* BaZn2AlGa4 (space group Immm, no. 71): GGA-PBEsol V/N 20 Å³/atom
* Y5Ge3 (space group P63/mcm, no. 193), cadmium on the germanium site, substituted fraction x = 1/12: GGA-PBEsol electronic DOS in a window of about ±0.4 eV centered on the Fermi energy 0.721 states/eV per atom
* ThNF(10-10) (space group R-3m, no. 166), 6.9 Å thick layer: r²SCAN computed direct gap E_g,dir 2.034 eV [measured: bulk ThNF (R-3m): band gap 3.0 eV (approximate experimental value)]
* InAl3As3Sb (space group R3m), neutral As interstitial, 32-atom cell: GGA-PBEsol computed E_LUMO − E_HOMO 0.000 eV
* Hf2IrAl3(10-10) (space group P63/mmc, no. 194), 9.0 Å thick layer: GGA-PBEsol electronic DOS in a window of about ±0.2 eV centered on the Fermi energy 0.894 states/eV per atom
* Y5S6 (space group C2/m), neutral H interstitial, 33-atom cell: r²SCAN maximum host-atom displacement 0.191 Å
* AgPd5Al9 (space group R3): r²SCAN density 6.048 g/cm^3, avg. NN distance r_NN 2.530 Å, cell parameter a 7.354 Å, cell parameter along the c axis 15.52 Å, mean bond length at the Ag site for 11-fold coordination 2.745 Å, mean bond length at the Pd site for 11-fold coordination 2.694 Å
* Ba3O2(110) (space group I41md, no. 109), 8.2 Å thick layer: r²SCAN electronic DOS in a window of about ±0.2 eV centered on the Fermi energy 0.530 states/eV per atom
* KNa2VO4 (space group I-42m, no. 121): HSE03 computed bandgap energy 5.4 eV
* chalcopyrite CuAlSe2: LDA computed largest gap near E_F 1.021 eV, computed E_LUMO − E_HOMO 1.021 eV [measured: band gap 2.65 eV]
* Zr2TiRh3 (space group Immm), neutral Rh interstitial, 36-atom cell: GGA-PBEsol electronic DOS in a window of about ±0.4 eV centered on the Fermi energy 0.631 states/eV per atom
* Nb2CuCS2(11-20) (space group P3m1, no. 156), 6.6 Å thick layer: HSE06 electronic DOS in a window of about ±0.2 eV centered on the Fermi energy 0.132 states/eV per atom
* L12 TiPt3 (space group Pm-3m, no. 221), zirconium on the titanium site, with 12.5% zirconium: HISS electronic DOS in a window of about ±0.4 eV centered on the Fermi energy 0.268 states/eV per atom
* β-CuI (space group P-3m1, no. 164), sulfur on the iodine site, substituted fraction x = 1/18: rVV10 (remark: doubtful) net spin magnetization integrated over the cell 0.496 μB, largest atomic spin magnetic moment 0.053 μB
* Cs2AgAuTe2 (space group P-6m2, no. 187): r²SCAN E_f -0.8 eV/atom
* Pd5AgAu2 (space group Cmmm, no. 65): r²SCAN+rVV10 electronic DOS in a window of about ±0.4 eV centered on the Fermi energy 1.054 states/eV per atom, energy relative to the composition-weighted average of Pd5Ag3 and Pd5Au3 in their Cmmm forms -11.91 meV atom⁻¹
* NdRhSi3(100) (space group I4mm, no. 107), 4.2 Å thick layer: SevenNet-l3i5 (machine-learned potential) γ_surf 1.1 J m⁻²
* Sc2InAlN4 (space group P4/mmm, no. 123), neutral scandium-on-aluminum antisite defect, 32-atom host supercell: HISS computed largest gap near E_F 2.462 eV, computed E_LUMO − E_HOMO 2.462 eV
* Bi2S3 (space group P-1): DD-r²SCANH computed largest gap near E_F 1.286 eV, computed E_LUMO − E_HOMO 1.286 eV [measured: Bi2S3 (phase not stated): band gap 1.3 eV (direct, approximate)]
* MnCoGe (space group P63/mmc): LDA electronic DOS in a window of about ±0.4 eV centered on the Fermi energy 0.832 states/eV per atom, degree of spin polarisation around E_F -15.31 %, largest atomic spin magnetic moment 2.122 μB [measured: ordered moment 2.4 μB (hexagonal Ni2In-type, for Mn, NMR)]
* Sc3In2AlN6 (space group P-3m1), neutral Al-on-Sc antisite (site 1 of 2), 36-atom cell: r²SCAN mean outward relaxation of the nearest neighbours around the defect -0.108 Å, maximum host-atom displacement 0.121 Å
* Cd6S2Se3Te(10-10) (space group P31m, no. 157), 19.3 Å thick layer: rSCAN valence band maximum below the vacuum level 6.0 eV
* VW2(001) (space group I4/mmm, no. 139), 9.2 Å thick layer: r²SCAN vacuum work function 4.3 eV
* MgRhCoSi (space group F-43m, no. 216), neutral magnesium-on-cobalt antisite defect, 32-atom host supercell: r²SCAN electronic DOS in a window of about ±0.4 eV centered on the Fermi energy 0.401 states/eV per atom